{"compound": "monoclinic Cr3MoAs4", "space_group": "P2/m", "method": "GGA-PBEsol", "mean density of states in a window of roughly ±0.2 eV centred on EF [states/eV per atom]": 0.725, "degree of spin polarisation around EF [%]": 27.00, "maximum site-projected spin moment [μ_B]": 2.390}
{"compound": "SiC", "space_group": "P3m1", "method": "GGA-PBE", "cell volume per atom [A^3/atom]": 11, "experiment": "SiC (R3m): volume = 10.33 Å³/atom (diffraction)"}
{"compound": "tetragonal IrCoAl2", "space_group": "P4/mmm", "method": "WC", "mean density of states in a window of roughly ±0.2 eV centred on EF [states/eV per atom]": 0.320, "mean Fermi speed [10⁵ m/s]": 3.823, "degree of spin polarisation around EF [%]": 15.13, "maximum site-projected spin moment [μ_B]": 0.253}
{"compound": "RbCa4AsO3", "space_group": "P-6m2", "system": "on the lattice of KCa4AsO3", "method": "GGA-PBE", "mh* (harmonic average over directions) [m0]": 2.149}
{"compound": "hexagonal Ni2SnBi", "space_group": "P-6m2", "method": "r²SCAN", "mean density of states in a window of roughly ±0.4 eV centred on EF [states/eV per atom]": 0.526}
{"compound": "monoclinic Ta2NbWO8", "space_group": "C2/m", "system": "ordered, space group Immm", "method": "PET-OMAD-S (machine-learned potential)", "energy difference ΔE with respect to the C2/m ordered configuration [meV per atom]": -2.771}
{"compound": "cubic rubidium selenide", "method": "GGA-PBE", "cell volume per atom [A^3/atom]": 45, "experiment": "volume = 42.97 Å³/atom (diffraction)"}
{"compound": "tetragonal Sr2MnFeO6", "space_group": "P4/mmm", "system": "strained +2.25% in shear between [110] and [001]", "method": "SevenNet-l3i5 (machine-learned potential)", "strain-induced change in total energy [meV per atom]": 1.446, "σ_shear [GPa]": 1.729}
{"compound": "α-cesium lead iodide", "space_group": "Pm-3m", "method": "GGA-PBEsol", "calculated band gap Eg [eV]": 1.4}
{"compound": "cubic copper(I) perrhenate (CuReO4)", "space_group": "Fd-3m", "method": "SevenNet-l3i5 (machine-learned potential)", "formation energy from the elements [eV per atom]": -1.2}
{"compound": "trigonal ordered Si0.5Ge0.25Sn0.25", "space_group": "P3m1", "method": "PET-MAD-S 1.6 (machine-learned potential)", "formation energy from the elements [eV per atom]": 0.1}
{"compound": "orthorhombic MnZnTe2", "space_group": "Pnnm", "method": "LDA", "formation energy from the elements [eV per atom]": 0.0}